Calculated properties

At the HSE06+D4 level, a sheet of LuInAsCl shows a calculated largest Eg near the Fermi energy of 2.422 eV and a calculated ε(lowest unoccupied) − ε(highest occupied) of 2.422 eV. At the DFT (PBEsol) level, a neutral vacancy on the nitrogen sublattice (site 1 of 8) in monoclinic GeSi₅N₈ (No. 6) (28-atom cell) shows a calculated largest Eg near the Fermi energy of 1.508 eV and a calculated ε(lowest unoccupied) − ε(highest occupied) of 0.000 eV. According to hybrid DFT (HSE06), neutral antisite selenium on the sulfur sublattice (site 2 of 3) in trigonal Zn₃BeS₃Se (No. 156) (32-atom cell) has a calculated largest Eg near the Fermi energy of 3.239 eV and a calculated ε(lowest unoccupied) − ε(highest occupied) of 3.239 eV. According to DFT (PBE), neutral antisite germanium on the silicon sublattice (site 1 of 3) in monoclinic Ge₃Si₃N₈ (No. 6) (28-atom cell) has a calculated largest Eg near the Fermi energy of 3.306 eV and a calculated ε(lowest unoccupied) − ε(highest occupied) of 3.306 eV. At the HSE06@PBE level, neutral hydrogen in an interstitial position in triclinic silicon dioxide (No. 1) (24-atom cell) shows a calculated largest Eg near the Fermi energy of 6.581 eV, a calculated ε(lowest unoccupied) − ε(highest occupied) of 6.581 eV, a net spin magnetic moment per cell of 1 μ_B and a maximum site-projected spin moment of 0.264 μ_B. In experiments on SiO2 (P3221), the optical gap is 8.5 eV (the onset of absorption, not the exciton's peak, at 80 K, by optical absorption, on a single crystal). According to hybrid DFT (HSE06), trigonal Sc₄GeTe₇ (No. 164) has a calculated largest Eg near the Fermi energy of 1.056 eV and a calculated ε(lowest unoccupied) − ε(highest occupied) of 1.056 eV. According to PBE+D3, monoclinic Zn₅S₃Se₂ (No. 8) has a calculated largest Eg near the Fermi energy of 1.532 eV and a calculated ε(lowest unoccupied) − ε(highest occupied) of 1.532 eV. According to r2SCAN+rVV10, a neutral vacancy on the chromium sublattice in monoclinic chromium thiophosphate (No. 12) (36-atom cell) has a calculated largest Eg near the Fermi energy of 0.859 eV and a calculated ε(lowest unoccupied) − ε(highest occupied) of 0.000 eV. Measurements on undoped CrPS4 (C2/m) find an optical gap of 1.4 eV (optical absorption edge). According to HSE06@PBE, In5AlP6 (Pm) has a calculated largest Eg near the Fermi energy of 1.431 eV and a calculated ε(lowest unoccupied) − ε(highest occupied) of 1.431 eV. According to mBJ, neutral oxygen in an interstitial position in halite (table salt) (32-atom cell) has a calculated largest Eg near the Fermi energy of 5.419 eV and a calculated ε(lowest unoccupied) − ε(highest occupied) of 5.419 eV. Experimentally, undoped NaCl (rock-salt, Fm-3m) has a band gap of 8.5 eV (approximate). At the HSE06@PBE level, neutral antisite sulfur on the zirconium sublattice in trigonal ZrHf₂S₆ (No. 164) (36-atom cell) shows a calculated largest Eg near the Fermi energy of 1.748 eV and a calculated ε(lowest unoccupied) − ε(highest occupied) of 1.748 eV. At the HSEsol level, a neutral O vacancy (site 8 of 8) in ZrTi3O8 (Pm) (24-atom cell) shows a calculated largest Eg near the Fermi energy of 3.368 eV and a calculated ε(lowest unoccupied) − ε(highest occupied) of 1.320 eV. At the revPBE+D3 level, a neutral vacancy on the antimony sublattice (site 1 of 3) in monoclinic BiSb₃Se₃Te₃ (No. 8) (30-atom cell) shows a calculated largest Eg near the Fermi energy of 0.301 eV and a calculated ε(lowest unoccupied) − ε(highest occupied) of 0.000 eV. At the PBE0 level, trigonal MoWSSe₃ (No. 156) shows a calculated largest Eg near the Fermi energy of 1.918 eV and a calculated ε(lowest unoccupied) − ε(highest occupied) of 1.918 eV. According to hybrid DFT (HSE06), clausthalite (lead(II) selenide) has a calculated largest Eg near the Fermi energy of 0.868 eV and a calculated ε(lowest unoccupied) − ε(highest occupied) of 0.868 eV. When it is measured, the band gap is 0.26 eV (halite, 298 K). At the r2SCAN+rVV10 level, an arsenic atom occupying a tellurium lattice site (site 2 of 2) in trigonal W₂SSeTe₂ (No. 156) (1 in 8) shows a calculated largest Eg near the Fermi energy of 0.318 eV and a calculated ε(lowest unoccupied) − ε(highest occupied) of 0.000 eV. At the DFT (PBEsol) level, Sr2LaRuO6 (R-3) (remark: not the ground state) shows a calculated largest Eg near the Fermi energy of 0.244 eV and a calculated ε(lowest unoccupied) − ε(highest occupied) of 0.244 eV. According to HSE03, trigonal AlYIn₂N₄ (No. 156) (under +1.5% of biaxial strain in the (0001) plane (on the ordered crystal's own axes)) has a calculated largest Eg near the Fermi energy of 1.444 eV and a calculated ε(lowest unoccupied) − ε(highest occupied) of 1.444 eV. According to hybrid DFT (HSE06), neutral interstitial mercury in tetragonal HgCd₂S₃ (No. 119) (under +1% of biaxial strain in the (001) plane, 30-atom cell) has a calculated largest Eg near the Fermi energy of 1.083 eV and a calculated ε(lowest unoccupied) − ε(highest occupied) of 1.083 eV. At the DFT (PBE) level, a zinc atom occupying an aluminum lattice site (site 1 of 3) in monoclinic Al₃InAs₄ (No. 8) (16.7% Zn) shows a calculated largest Eg near the Fermi energy of 1.141 eV and a calculated ε(lowest unoccupied) − ε(highest occupied) of 0.000 eV. At the DFT (PBEsol) level, 4H-germanium carbide (under -2% of biaxial strain in the (0001) plane) shows a calculated largest Eg near the Fermi energy of 1.940 eV and a calculated ε(lowest unoccupied) − ε(highest occupied) of 1.940 eV. At the DFT (PBE) level, tetragonal SnCs₂Br₂I₄ (No. 139) shows a calculated largest Eg near the Fermi energy of 2.267 eV and a calculated ε(lowest unoccupied) − ε(highest occupied) of 0.421 eV. Measurements on SnCs2Br2I4 (alloy, Fm-3m) find an optical gap of 1.4 eV (film, UV-vis-NIR absorption edge). According to DFT (r2SCAN), a gallium atom occupying a germanium lattice site (site 2 of 2) in tetragonal ZrHfGe₂O₈ (No. 82) (12.5% Ga) has a calculated largest Eg near the Fermi energy of 4.525 eV and a calculated ε(lowest unoccupied) − ε(highest occupied) of 0.000 eV. At the hybrid DFT (HSE06) level, an indium atom occupying a cadmium lattice site in sphalerite-type cadmium selenide (1 in 16) (remark: doubtful) shows a calculated largest Eg near the Fermi energy of 1.113 eV and a net spin magnetic moment per cell of 0.999 μ_B. In the lab, undoped CdSe (zincblende, F-43m) shows a band gap of 1.7 eV (300 K). According to DFT (PBEsol), triclinic ZnCdMg₂Te₄ (No. 1) has a calculated largest Eg near the Fermi energy of 1.250 eV and a calculated ε(lowest unoccupied) − ε(highest occupied) of 1.250 eV. According to DFT (r2SCAN), rhombohedral Zn₃Mg₂O₅ (No. 166) has a calculated largest Eg near the Fermi energy of 2.839 eV and a calculated ε(lowest unoccupied) − ε(highest occupied) of 2.839 eV. As measured, Zn0.6Mg0.4O (alloy, wurtzite, P63mc) has an optical gap of 4.35 eV (film, 298 K, approximate, excitonic absorption edge, barrier layers, optical transmittance). At the DFT (PBE) level, Co substituting for Ga in Ag2GaAlS4 (I-4) (1 in 5) (remark: doubtful: the moment doesn't fit the electron count, so bands are partly filled on this k-mesh) shows a calculated largest Eg near the Fermi energy of 0.484 eV and a calculated ε(lowest unoccupied) − ε(highest occupied) of 0.000 eV. At the HSE06@PBE level, neutral antisite arsenic on the gallium sublattice (site 5 of 5) in monoclinic Ga₅As₄Sb (No. 8) (30-atom cell) shows a calculated largest Eg near the Fermi energy of 1.156 eV and a calculated ε(lowest unoccupied) − ε(highest occupied) of 1.156 eV. At the PBEsol0 level, Zn substituting for Al in AlCl3 (C2/m) (under -1.5% of biaxial strain in the (001) plane, 25% Zn) (remark: doubtful: the k-mesh, or the interpolation on it, may be too coarse) shows a calculated largest Eg near the Fermi energy of 6.116 eV and a calculated ε(lowest unoccupied) − ε(highest occupied) of 0.000 eV. At the hybrid DFT (HSE06) level, CuSbS2 (Pnma) shows a calculated largest Eg near the Fermi energy of 1.489 eV and a calculated ε(lowest unoccupied) − ε(highest occupied) of 1.489 eV. Measurements on it find a band gap of 1.4 eV (powder, diffuse reflectance). According to DFT-LDA, cubic ScAgKCsCl₆ (No. 216) has a calculated largest Eg near the Fermi energy of 3.061 eV and a calculated ε(lowest unoccupied) − ε(highest occupied) of 3.061 eV. At the DFT (r2SCAN) level, an oxygen atom occupying a fluorine lattice site (2-fold site) in tetragonal Mg₂NaKF₆ (No. 123) (16.7% O) shows a calculated largest Eg near the Fermi energy of 5.535 eV and a calculated ε(lowest unoccupied) − ε(highest occupied) of 0.000 eV.